Computed values

Cr2GaInO6 [Pm] by rev-vdW-DF2+U -> maximum spin magnetic moment on a single atom 2.930 μB
orthorhombic CuGeO3 [Pmma], -1% biaxial strain in the (001) plane by HSE03 (remark: not the ground state) -> maximum spin magnetic moment on a single atom 0.771 μB
F6MoSr [P312] by PBEsol -> maximum spin magnetic moment on a single atom 1.678 μB
CsLiMnTe2 [I-4m2], -1.6% biaxial strain in the (001) plane by PBEsol+U (remark: not the ground state) -> maximum spin magnetic moment on a single atom 4.526 μB
CdI2-type VI2 [P-3m1] by r2SCAN+rVV10 -> maximum spin magnetic moment on a single atom 2.813 μB
BaSrCrTaO6 [F-43m] by PBEsol+U (remark: not the ground state) -> maximum spin magnetic moment on a single atom 2.700 μB
FeLa2LiO6 [R-3] by PBEsol+U (remark: not the ground state) -> maximum spin magnetic moment on a single atom 2.819 μB
Ag2AuCoO4 [Pm] by LDA -> maximum spin magnetic moment on a single atom 1.432 μB
RbCeS2 [R-3m], +2.4% uniaxial strain along [1-100] by PBEsol -> maximum spin magnetic moment on a single atom 0.914 μB, strain energy 3.030 meV per atom, tension-positive uniaxial stress 1.443 GPa
NiSnF6 [R-3] by LDA -> maximum spin magnetic moment on a single atom 1.677 μB
S4TiV [P2/m], keeping the HfVS4 lattice by HSE06+D3(BJ) -> maximum spin magnetic moment on a single atom 1.064 μB
Ni2O4Si [Fd-3m], biaxial ε∥ = -0.8%, (110) plane by PBEsol -> maximum spin magnetic moment on a single atom 1.577 μB, strain energy 1.286 meV per atom, average in-plane stress (σxx + σyy)/2 (tensile > 0) -2.810 GPa [measured: unstrained Ni2O4Si (Pnma): ordered moment = 2.08 μB (for Ni, 2 K, neutron powder diffraction)]
NbSc2Si2V [P-4m2] by PBEsol+SOC (remark: doubtful) -> maximum spin magnetic moment on a single atom 0.129 μB
MnO3Pt [R-3] by PBEsol -> maximum spin magnetic moment on a single atom 4.174 μB
MnSnF6 [P-1] by HSE06 -> maximum spin magnetic moment on a single atom 4.479 μB
F6NiPd [R-3], +1.5% shear, axes [0001] and [11-20] by r2SCANh -> maximum spin magnetic moment on a single atom 1.781 μB
AgCuF6 [P312], +1.2% shear, axes [11-20] and [1-100] by HSE06 -> maximum spin magnetic moment on a single atom 1.250 μB, strain energy 0.169 meV per atom, shearing stress (τ) 0.391 GPa
MgMn4Se2Te3 [I-4m2] by HISS -> maximum spin magnetic moment on a single atom 4.740 μB
ilmenite-type Cl3MnNa, biaxial ε∥ = -3%, (11-20) plane by LDA -> maximum spin magnetic moment on a single atom 4.593 μB
Cr2MnS4 [P-1], keeping the MnCr2Se4 lattice by r2SCAN (remark: doubtful) -> maximum spin magnetic moment on a single atom 4.529 μB [measured: unstrained Cr2MnS4 (Fd-3m): ordered moment = 4.7 μB (powder, for Mn, 4.2 K, neutron diffraction)]
Hg3MnSe4 [P-42m] by LDA -> maximum spin magnetic moment on a single atom 3.999 μB
Mg4MnSe2Te3 [Imm2], keeping the Cd4MnSe2Te3 lattice by HISS -> maximum spin magnetic moment on a single atom 4.734 μB
Sc2NbVO7 [Cm] by HISS -> maximum spin magnetic moment on a single atom 1.577 μB
rhombohedral F3Ni [R-3c] by HSE06 -> maximum spin magnetic moment on a single atom 1.119 μB